PBE+D3 run on rocksalt KCl finished: ν (Hill average) = 0.253, longitudinal sound velocity vl (polycrystalline) = 3.812 km s⁻¹, transverse wave speed cT in a polycrystalline solid = 2.191 km s⁻¹, θD from elastic constants = 226.9 K; vs observed: Poisson's ratio 0.27 (cubic, polycrystal, 293 K), longitudinal speed of sound 3.88 km/s (298 K), transverse speed of sound 2.178 km/s (NaCl structure, polycrystal, derived from elastic constants and density, VRH average), Debye temperature 240 K (from measurements near half the Debye temperature)
GGA-PBEsol run on CdS (F-43m), on the lattice of CdSe finished: ν (Hill average) = 0.246, longitudinal sound velocity vl (polycrystalline) = 3.695 km s⁻¹, transverse wave speed cT in a polycrystalline solid = 2.144 km s⁻¹, θD from elastic constants = 232.7 K; vs observed: unstrained CdS (P63mc): Poisson's ratio 0.364 (isotropic average of measured elastic constants), transverse speed of sound 1.76 km/s; unstrained CdS (hexagonal, P63mc): Debye temperature 215 K; unstrained CdS (wurtzite, P63mc): longitudinal speed of sound 4.24 km/s
r²SCAN run on Ba2YBiO6 (#225), at the lattice parameters of Ba2YNbO6 finished: ν (Hill average) = 0.275, longitudinal sound velocity vl (polycrystalline) = 6.165 km s⁻¹, transverse wave speed cT in a polycrystalline solid = 3.436 km s⁻¹, θD from elastic constants = 460.5 K
GGA-PBE run on LaIn3 (#221) finished: ν (Hill average) = 0.263, longitudinal sound velocity vl (polycrystalline) = 3.507 km s⁻¹, transverse wave speed cT in a polycrystalline solid = 1.989 km s⁻¹, θD from elastic constants = 217.9 K; vs observed: Debye temperature 170 K (AuCu3 type, calorimetric, specific heat)
LDA run on fluorite TiO2 (#225) finished: ν (Hill average) = 0.355; vs observed: TiO2 (tetragonal): Poisson's ratio 0.268 (293 K, polycrystal average from single-crystal data)
GGA-PBE run on Na2NiF6 (#225) finished: ν (Hill average) = 0.294, longitudinal sound velocity vl (polycrystalline) = 3.858 km s⁻¹, transverse wave speed cT in a polycrystalline solid = 2.082 km s⁻¹, θD from elastic constants = 297.2 K
GGA-PBEsol run on galena (PbS) (#225), NaCl-type starting structure finished: ν (Hill average) = 0.268, longitudinal sound velocity vl (polycrystalline) = 3.683 km s⁻¹, transverse wave speed cT in a polycrystalline solid = 2.075 km s⁻¹, θD from elastic constants = 232.8 K; vs observed: Poisson's ratio 0.27 (cubic, polycrystal, 293 K), longitudinal speed of sound 3.77 km/s (galena), transverse speed of sound 1900 m/s (300 K, ultrasonic pulse-echo), Debye temperature 229 K (rock salt, 300 K)
GGA-PBEsol run on Ge3N4 (I-43d) finished: ν (Hill average) = 0.274, hardness (Vickers, empirical estimate) = 15.20 GPa, longitudinal sound velocity vl (polycrystalline) = 7.493 km s⁻¹, transverse wave speed cT in a polycrystalline solid = 4.178 km s⁻¹, θD from elastic constants = 617.8 K; vs observed: Ge3N4 (Fd-3m): nanoindentation hardness 31 GPa (polycrystal, nanoindentation)
GGA-PBE run on cubic PbTiO3 (Pm-3m) finished: ν (Hill average) = 0.277, longitudinal sound velocity vl (polycrystalline) = 6.051 km s⁻¹, transverse wave speed cT in a polycrystalline solid = 3.360 km s⁻¹, θD from elastic constants = 479.9 K; vs observed: PbTiO3 (tetragonal perovskite, P4mm): Poisson's ratio 0.2; PbTiO3 (P4mm): Debye temperature 337 K (polycrystal, calorimetric, specific heat)
GGA-PBE run on CaSiO3 (Pm-3m), on the lattice of PbSiO3 finished: ν (Hill average) = 0.186, longitudinal sound velocity vl (polycrystalline) = 8.414 km s⁻¹, transverse wave speed cT in a polycrystalline solid = 5.227 km s⁻¹, θD from elastic constants = 782.8 K; vs observed: unstrained CaSiO3 (wollastonite, P-1): longitudinal speed of sound 7.48 km/s, transverse speed of sound 4.26 km/s, Debye temperature 594 K (from elastic constants)
GGA-PBEsol run on rocksalt AgCl finished: ν (Hill average) = 0.437, longitudinal sound velocity vl (polycrystalline) = 3.396 km s⁻¹, transverse wave speed cT in a polycrystalline solid = 1.135 km s⁻¹, θD from elastic constants = 141.2 K; vs observed: Poisson's ratio 0.415 (rock salt, 293 K, Hill average of single-crystal constants, ultrasonic pulse), longitudinal speed of sound 3.114 km/s (rock salt, 295 K, Hill average of single-crystal elastic constants, ultrasonic pulse), transverse speed of sound 1.206 km/s (rock salt, 300 K, Hill average of single-crystal constants, ultrasonic pulse), Debye temperature 180 K
GGA-PBEsol run on rock-salt CaO (Fm-3m) finished: ν (Hill average) = 0.219, longitudinal sound velocity vl (polycrystalline) = 8.055 km s⁻¹, transverse wave speed cT in a polycrystalline solid = 4.833 km s⁻¹, θD from elastic constants = 667.8 K; vs observed: Poisson's ratio 0.22 (polycrystal, 273 K), longitudinal speed of sound 8.094 km/s (300 K, isotropic average from elastic moduli), transverse speed of sound 4.928 km/s (rock salt, single crystal, 298 K, Hill average from single-crystal constants, ultrasonic pulse), Debye temperature 674.9 K (rock salt, single crystal, 298 K, from elastic constants, Hill average from single-crystal constants)
LAK run on B1 ZnO finished: ν (Hill average) = 0.325, longitudinal sound velocity vl (polycrystalline) = 6.591 km s⁻¹, transverse wave speed cT in a polycrystalline solid = 3.358 km s⁻¹, θD from elastic constants = 518.0 K; vs observed: ZnO (P63mc): Poisson's ratio 0.351 (ceramic, 298 K, 0.5% porosity), longitudinal speed of sound 6.4 km/s (300 K); ZnO (wurtzite, P63mc): transverse speed of sound 2945 m/s, Debye temperature 415.8 K (single crystal, 293 K, from elastic constants, ultrasonic pulse)
r²SCAN run on Mg4SnSiO8 (#216) finished: ν (Hill average) = 0.277, longitudinal sound velocity vl (polycrystalline) = 8.143 km s⁻¹, transverse wave speed cT in a polycrystalline solid = 4.521 km s⁻¹, θD from elastic constants = 687.3 K
GGA-PBE run on Ni (Fm-3m) (remark: doubtful) finished: ν (Hill average) = 0.294, longitudinal sound velocity vl (polycrystalline) = 5.990 km s⁻¹; vs observed: Poisson's ratio 0.312 (fcc), longitudinal speed of sound 6040 m/s (298 K)
GGA-PBEsol run on Hf3TiN4 (Pm-3m) finished: ν (Hill average) = 0.246, longitudinal sound velocity vl (polycrystalline) = 6.599 km s⁻¹, transverse wave speed cT in a polycrystalline solid = 3.832 km s⁻¹, θD from elastic constants = 570.7 K
GGA-PBEsol run on Ac2ZnHg (#225) finished: ν (Hill average) = 0.305, longitudinal sound velocity vl (polycrystalline) = 2.817 km s⁻¹, transverse wave speed cT in a polycrystalline solid = 1.492 km s⁻¹, θD from elastic constants = 159.9 K
GGA-PBEsol run on cubic GaAs finished: ν (Hill average) = 0.254, hardness (Vickers, empirical estimate) = 6.295 GPa, longitudinal sound velocity vl (polycrystalline) = 4.920 km s⁻¹, transverse wave speed cT in a polycrystalline solid = 2.828 km s⁻¹, θD from elastic constants = 328.6 K; vs observed: Poisson's ratio 0.24, Vickers hardness 6.8 GPa (load 0.5 N, 295 K), longitudinal speed of sound 5.24 km/s, transverse speed of sound 3.35 km/s (300 K), Debye temperature 344 K (zincblende, 300 K)
r2SCAN+rVV10 run on C (#227) finished: ν (Hill average) = 0.069, hardness (Vickers, empirical estimate) = 83.03 GPa, longitudinal sound velocity vl (polycrystalline) = 18.32 km s⁻¹, transverse wave speed cT in a polycrystalline solid = 12.47 km s⁻¹, θD from elastic constants = 2274 K; vs observed: Poisson's ratio 0.07 (diamond, indenter), Vickers hardness 7000 kgf/mm², or 68.65 GPa (diamond), longitudinal speed of sound 18 km/s (diamond, 293 K), transverse speed of sound 12.8 km/s (diamond), Debye temperature 1860 K (diamond)
LDA run on ScNiP (F-43m) finished: ν (Hill average) = 0.270, longitudinal sound velocity vl (polycrystalline) = 7.274 km s⁻¹, transverse wave speed cT in a polycrystalline solid = 4.081 km s⁻¹, θD from elastic constants = 556.2 K
GGA-PBEsol run on Ta6GeSi (#200) finished: ν (Hill average) = 0.344, longitudinal sound velocity vl (polycrystalline) = 4.539 km s⁻¹, transverse wave speed cT in a polycrystalline solid = 2.212 km s⁻¹, θD from elastic constants = 290.4 K
r²SCAN run on Sc4Al3Ru (#229) finished: ν (Hill average) = 0.242, longitudinal sound velocity vl (polycrystalline) = 6.690 km s⁻¹, transverse wave speed cT in a polycrystalline solid = 3.900 km s⁻¹, θD from elastic constants = 487.6 K
GGA-PBE run on FeSi-type OsSi finished: ν (Hill average) = 0.314
GGA-PBEsol run on Cu3Au-type TiPt3 finished: ν (Hill average) = 0.298, longitudinal sound velocity vl (polycrystalline) = 4.948 km s⁻¹, transverse wave speed cT in a polycrystalline solid = 2.655 km s⁻¹, θD from elastic constants = 359.4 K